DFT results

Task: estimate the PET-OMAD-S+D3(BJ) (machine-learned potential) result for Bi2InSbSTe5 (Pm).
Answer: volume 28.7 Å³/atom

Q: What does r2SCAN give for Cs2InCl5 (I4mm)?
A: The volume is 36.4 Å³/atom.

Q: What does PET-OMAD-S (machine-learned potential) give for In2Ag4BiSb (Amm2)?
A: The volume is 21.5 Å³/atom.

Experimentally, Ru (P63/mmc) has a volume of 13.55 Å³/atom (diffraction).
Task: estimate the PBEsol result for fcc Ru.
Answer: volume 13.4 Å³/atom

Q: What does PBEsol give for TaIr8 (I4/mmm)?
A: The volume is 14.3 Å³/atom.

Q: What does r2SCAN give for Ge5Si4C (R3m)?
A: The volume is 19.4 Å³/atom.

Q: What does r2SCAN give for Ga2Se2S3 (Cm)?
A: The volume is 23.0 Å³/atom.

Task: estimate the HSE06 result for BaCa4Te3Se2 (Cm).
Answer: volume 32.0 Å³/atom

Q: What does r2SCAN give for Pt2Pd3Cu (P4/mmm)?
A: The volume is 14.5 Å³/atom.

Task: estimate the PET-OMat-S+D3(BJ) (machine-learned potential) result for YInGaN3 (P2_1).
Answer: volume 14.8 Å³/atom

Q: What does EAM (force field) give for Ta10MoWCo8 (I4/mmm)?
A: The volume is 14.8 Å³/atom.

Q: What does MACE-MPA-0 (machine-learned potential) give for Sc4TeS3Se (P-1)?
A: The volume is 21.6 Å³/atom.